At the PET-MAD-S 1.6 (machine-learned potential) level, Li2TaNbS6 in R3 (remark: without LO-TO splitting) shows a highest zone-center phonon frequency of 460 cm-1.
At the SevenNet-l3i5 (machine-learned potential) level, Ta2WMoP4 in P3m1, No. 156 (remark: without LO-TO splitting) shows a highest zone-center phonon frequency of 404 cm-1.
According to rigid-ion Morse (force field), SnSi3O8 in C2, No. 5 (remark: without LO-TO splitting) has a highest zone-center phonon frequency of 1057 cm-1.
According to SevenNet-l3i5 (machine-learned potential), Mg2PBr in P3m1 (-3.6% biaxial strain in the (0001) plane, other dimensions held) (remark: without LO-TO splitting) has a highest zone-center phonon frequency of 333 cm-1.
At the MACE-MPA-0 (machine-learned potential) level, Co3Ag3Ga2 in Pmmm (remark: without LO-TO splitting) shows a highest zone-center phonon frequency of 219 cm-1.
According to PET-OMat-S (machine-learned potential), Fe2PtNi in Cmmm, No. 65 (remark: without LO-TO splitting) has a highest zone-center phonon frequency of 270 cm-1.
According to PBE, LaPb2TaO6 in Amm2, No. 38 (remark: without LO-TO splitting) has a highest zone-center phonon frequency of 810 cm-1.
At the r²SCAN level, C15 NaPt2 (remark: without LO-TO splitting) shows a highest zone-center phonon frequency of 238 cm-1.
According to CHGNet 0.3.0 (machine-learned potential), a 2D sheet of PtSe2 (using the ZrSe2 cell parameters) (remark: without LO-TO splitting) has a highest zone-center phonon frequency of 149 cm-1.
Experiment gives Sn (β-Sn, I41/amd) a highest zone-centre phonon of 126.6 cm⁻¹ (Γ5 mode, zero-pressure value of fit to pressure data, Raman spectroscopy). According to rev-vdW-DF2, hcp Sn in P63/mmc (remark: without LO-TO splitting) has a highest zone-center phonon frequency of 90 cm-1.
When unstrained Te (crystalline tellurium, P3121) is measured, the highest zone-centre phonon is 142 cm⁻¹ (Raman scattering). According to PET-MAD-S 1.6+D3(BJ) (machine-learned potential), t-Te (biaxial ε∥ = +1.6%, (0001) plane) (remark: without LO-TO splitting) has a highest zone-center phonon frequency of 137 cm-1.
At the PBEsol level, Ba2ScTaO6 in Fm-3m (on the lattice of Ba2YTaO6) (remark: without LO-TO splitting) shows a highest zone-center phonon frequency of 730 cm-1.
At the PBEsol level, YInAl2O6 in P-3m1 (remark: without LO-TO splitting) shows a highest zone-center phonon frequency of 800 cm-1.
Experimentally, Si0.5Ge0.5 (diamond-type random alloy, Fd-3m) has a highest zone-centre phonon of 490 cm⁻¹ (film, 300 K, Raman scattering). At the r²SCAN level, SiGe in P21/m, No. 11 (biaxial ε∥ = +2.4%, (001) plane) (remark: without LO-TO splitting) shows a highest zone-center phonon frequency of 477 cm-1.
At the LDA level, Al2AsSb in R3m (remark: without LO-TO splitting) shows a highest zone-center phonon frequency of 361 cm-1.
At the PBEsol level, Mg2Cd2SeTe3 in Fmm2, No. 42 (biaxially strained by +2.4% in the (001) plane, cell otherwise fixed) (remark: without LO-TO splitting) shows a highest zone-center phonon frequency of 250 cm-1.
At the PBE level, CdZn3S4 in P3m1 (+0.8% uniaxial strain along [0001]) (remark: without LO-TO splitting) shows a highest zone-center phonon frequency of 322 cm-1.
At the PW91 level, Mg2Bi in Fm-3m, No. 225 (remark: without LO-TO splitting) shows a highest zone-center phonon frequency of 150 cm-1.
According to PET-MAD-S 1.6 (machine-learned potential), HfTiN2 in Pmmn, No. 59 (biaxial ε∥ = -1%, (001) plane) (remark: without LO-TO splitting) has a highest zone-center phonon frequency of 582 cm-1.
At the MACE-MPA-0 (machine-learned potential) level, LuScTa2O8 in C2, No. 5 (remark: without LO-TO splitting) shows a highest zone-center phonon frequency of 791 cm-1.
According to PBE, fluorite-type CoSi2 in Fm-3m, No. 225 (at 12 GPa) (remark: without LO-TO splitting) has a highest zone-center phonon frequency of 369 cm-1.
In experiments on unstrained ZrSiO4 (I41/a), the highest zone-centre phonon is 887 cm⁻¹ (298 K, Raman). According to PBEsol, reidite (ZrSiO4) (biaxial ε∥ = -1%, (100) plane) (remark: without LO-TO splitting) has a highest zone-center phonon frequency of 890 cm-1.
At the PET-OMAD-S (machine-learned potential) level, In4AlP5 in R3m, No. 160 (remark: without LO-TO splitting) shows a highest zone-center phonon frequency of 427 cm-1.
According to PBEsol, NiFe in Pm-3m, No. 221 (remark: without LO-TO splitting) has a highest zone-center phonon frequency of 216 cm-1.